Q: What does r²SCAN+D3(BJ) give for the (110) surface plane of ordered Cs₀.₅K₀.₅F (P4/mmm) (11.4 Å film)?
A: The calculated Eg (direct) is 5.235 eV.

Q: What does PBE give for the (010) surface of ScNiSi (Pnma) (6.0 Å film)?
A: The surface energy per unit area is 1.87 J m⁻².

Q: What does PBEsol give for MoCrW₂O₁₂ (Imm2) (remark: doubtful)?
A: The orientationally averaged effective hole mass (harmonic average) is 0.683 m0.

Q: What does rev-vdW-DF2 give for the neutral point defect V_{Se} (site 1 of 5) in Pt₃TeSe₅ (P3m1) (36-atom cell, from the pure elements) (remark: doubtful: it includes the strain energy of another functional's geometry)?
A: The E_f is 1.72 eV.

Task: estimate the r2SCAN result for the neutral point defect V_{Ti} in ordered Zr₀.₂Ti₀.₈N (I4/m) (30-atom cell).
Answer: density of states N(E) averaged over approximately EF ± 0.4 eV 0.325 states/eV per atom

Task: estimate the PBEsol result for the (110) surface of Ni2ZnGa (P4/mmm) (4.0 Å film).
Answer: workfunction 4.72 eV

Task: estimate the PW91 result for a (110) film of Si2N2O (about 9 Å thick).
Answer: calculated energy band gap 3.65 eV

Q: What does PBEsol give for Cl substituting for O in CsO (Immm) (1 in 16)?
A: The substitution energy is -0.38 eV.

Task: estimate the mBJ result for the point defect Bi_{Si} in ordered Ge₁.₅Si₁.₅N₄ (R3) (1 in 6).
Answer: total magnetic moment per cell 1 Bohr magnetons and maximum local spin moment 0.257 Bohr magnetons

Task: estimate the LDA result for the (010) surface of monoclinic ZrO2 (P21/c) (10.5 Å film).
Answer: calculated energy band gap 2.40 eV
Experiment gives bulk ZrO2 (P21/c) a band gap of 5.5 eV.

Q: What does rev-vdW-DF2 give for a sheet of PbSnO2 (P4mm) (3 layers) (remark: doubtful)?
A: The ionization potential (IP) is 5.60 eV.

Task: estimate the PET-OMAD-S+D3(BJ) (machine-learned potential) result for Mg₄AsCl₅ (P6̄2m).
Answer: atomic volume 23.9 Å^3/atom

Task: estimate the r2SCAN result for Sn₃Si₂CGe₄ (Imm2) (remark: doubtful).
Answer: density of states N(E) averaged over approximately EF ± 0.2 eV 0.048 states/eV per atom

Task: estimate the PBE0@PBE result for the (101̄0) surface plane of wurtzite gallium monophosphide (13.5 Å film).
Answer: ionization potential (IP) 6.01 eV
In the lab, GaP (F-43m) shows an ionisation energy of 5.83 eV (photothreshold).

Task: estimate the LDA result for AlNi₂Hf₂ (P4/mbm).
Answer: density of states N(E) averaged over approximately EF ± 0.2 eV 0.668 states/eV per atom

Task: estimate the PET-OMat-S (machine-learned potential) result for Fe3Co2 (I4/mmm).
Answer: atomic volume 11.5 Å^3/atom

Task: estimate the PBE result for the neutral point defect V_{Ge} (site 2 of 2) in 4H-germanium (under -3% of biaxial strain in the (0001) plane, 32-atom cell, from the pure elements) (remark: doubtful).
Answer: E_f 1.66 eV

Task: estimate the r2SCAN result for epsilon-iron monosilicide (P2₁3).
Answer: atomic volume 10.7 Å^3/atom

Q: What does PBE give for the (010) surface plane of ordered In₀.₅Al₀.₅N (Pmn2₁) (17.7 Å film)?
A: The calculated energy band gap is 0.00 eV.
When In0.5Al0.5N (alloy, wurtzite, P63mc) is measured, the optical gap is 2.56 eV (film, sputtered on sapphire, degenerate n-type 10^20-10^21 cm-3, Burstein-Moss shifted).

Task: estimate the PBEsol result for the (111) surface of L12 TiCo3 (Pm-3m) (4.1 Å film).
Answer: workfunction 4.66 eV

Task: estimate the LDA result for the neutral point defect Cᵢ in CuAl₂ (P3̄m1) (27-atom cell, Al-rich) (remark: doubtful: it includes the strain energy of another functional's geometry).
Answer: E_f 1.50 eV

Q: What does r2SCAN give for SnGe₂CSi₈ (C2)?
A: The average bond length from Sn to its 4 closest atoms is 2.492 Å and the average bond length from C to its 4 closest atoms is 2.008 Å.

Q: What does PBEsol give for the neutral point defect S_{Pt} (next to 2 S and 4 Se) in ordered PtS₀.₅Se₁.₅ (Cm) (36-atom cell)?
A: The density of states N(E) averaged over approximately EF ± 0.4 eV is 0.241 states/eV per atom.

Q: What does PBE give for Pb₃Ge₂Si (P3m1)?
A: The density of states N(E) averaged over approximately EF ± 0.4 eV is 0.166 states/eV per atom.

Q: What does r²SCANh give for the point defect F_{O} (site 2 of 3) in lithium chromate(V) (Pmn2₁) (6.25% F)?
A: The calculated maximum gap around the Fermi energy is 1.646 eV, the calculated gap between the highest occupied and lowest unoccupied levels is 1.445 eV and the maximum local spin moment is 1.835 Bohr magnetons.

Task: estimate the PBE result for the (100) surface of RuO2 (P42/mnm) (8.9 Å film).
Answer: surface energy per unit area 1.37 J m⁻²

Q: What does PBE give for ordered NiGe₀.₅Si₀.₅ (P2₁/m)?
A: The average bond length from Ni to its 10 closest atoms is 2.543 Å.

Task: estimate the revPBE result for the (001) surface of InBi (P4/nmm) (9.8 Å film) (remark: doubtful).
Answer: density of states N(E) averaged over approximately EF ± 0.2 eV 0.316 states/eV per atom

Q: What does PBE give for an atomically thin sheet of Sn₃TeSe₅?
A: The mean nearest-neighbour (NN) spacing is 2.765 Å, the thickness between the outermost atoms is 3.415 Å, the unit-cell parameter a is 6.781 Å, the average bond length from Te to its 3 closest atoms is 2.936 Å and the average bond length from Se to its 3 closest atoms is 2.754 Å.

Task: estimate the HSEsol result for La2FeAlO6 (R-3) (remark: not the ground state).
Answer: maximum local spin moment 4.041 Bohr magnetons

Q: What does PBE give for the neutral point defect V_{N} (4-fold site) in GaB₂N₂As (Cm) (36-atom cell)?
A: The calculated gap between the highest occupied and lowest unoccupied levels is 0.000 eV.

Q: What does PBEsol give for Mg2Ti3SnO10 (Cm) (remark: doubtful)?
A: The average electron effective mass is 2.67 m0.